Simulation summary

* Ga5P2As2Sb in Cm, -1.5% biaxial strain in the (001) plane: GGA-PBEsol a 13.07 Å, b-axis lattice constant 3.942 Å, lattice parameter c 9.805 Å, volumetric mass density 5.106 g/cm^3, average nearest-neighbor distance ⟨dNN⟩ 2.386 Å, shortest As–neighbor distance in the first coordination shell 2.432 Å
* monoclinic V2Se2O11 in C2/c: PBE+U a 15.65 Å, b-axis lattice constant 5.693 Å, lattice parameter c 10.26 Å, interaxial angle β in the conventional cell 110.1 °
* HfTiSnSiO8 in I-4m2, at 16 GPa: GGA-PBEsol a 6.353 Å, lattice parameter c 6.310 Å, volumetric mass density 6.535 g/cm^3, average nearest-neighbor distance ⟨dNN⟩ 1.783 Å, shortest O–neighbor distance in the first coordination shell 1.613 Å, distance from oxygen to the furthest atom in its first coordination sphere 1.889 Å
* trigonal GeNb3C3Sn in P3m1: rVV10 a 3.389 Å, lattice parameter c 14.28 Å, volumetric mass density 5.916 g/cm^3, average nearest-neighbor distance ⟨dNN⟩ 2.203 Å
* LaPt2B in P6222: GGA-PBE a 5.564 Å, lattice parameter c 8.015 Å, volumetric mass density 12.52 g/cm^3, average nearest-neighbor distance ⟨dNN⟩ 2.374 Å [experimental value: a = 5.522, c = 7.898 Å (diffraction)]
* hexagonal AlMnGd3S7 in P6_3: PBE+U a 9.791 Å, lattice parameter c 6.164 Å [experimental value: a = 9.715, c = 6.12 Å]
* Ga4AlP5 in Imm2, -1% biaxial strain in the (010) plane: GGA-PBE a 3.855 Å, b-axis lattice constant 19.57 Å, lattice parameter c 5.448 Å, volumetric mass density 3.723 g/cm^3, average nearest-neighbor distance ⟨dNN⟩ 2.367 Å, shortest Al–neighbor distance in the first coordination shell 2.363 Å
* rhombohedral Bi2Cu2PNCl2 in R3m, at 1.5 GPa: rVV10 a 3.511 Å, lattice parameter c 45.44 Å, volumetric mass density 6.786 g/cm^3, average nearest-neighbor distance ⟨dNN⟩ 2.397 Å
* trigonal Al2Zr4CN in P-3m1, +2.4% (0001) biaxial strain: GGA-PBEsol a 3.343 Å, lattice parameter c 14.11 Å, volumetric mass density 5.409 g/cm^3, average nearest-neighbor distance ⟨dNN⟩ 2.462 Å, shortest Zr–neighbor distance in the first coordination shell 2.276 Å, distance from zirconium to the furthest atom in its first coordination sphere 2.295 Å
* monoclinic Ru2GeSi in P2_1, -2% (001) biaxial strain: GGA-PBEsol a 4.657 Å, b-axis lattice constant 4.665 Å, lattice parameter c 4.886 Å, volumetric mass density 9.476 g/cm^3, average nearest-neighbor distance ⟨dNN⟩ 2.396 Å, shortest Ge–neighbor distance in the first coordination shell 2.415 Å
* trigonal Ga2AsBi in P3m1, uniaxial [1-100] strain of -2%: GGA-PBE a 4.246 Å, lattice parameter c 7.128 Å, volumetric mass density 6.232 g/cm^3, average nearest-neighbor distance ⟨dNN⟩ 2.571 Å, shortest Ga–neighbor distance in the first coordination shell 2.515 Å, distance from gallium to the furthest atom in its first coordination sphere 2.783 Å
* trigonal ReMoS3Se in P3m1: PBE+D3(BJ) a 3.135 Å, lattice parameter c 12.35 Å, volumetric mass density 7.224 g/cm^3, average nearest-neighbor distance ⟨dNN⟩ 2.418 Å, shortest Re–neighbor distance in the first coordination shell 2.363 Å, distance from rhenium to the furthest atom in its first coordination sphere 2.588 Å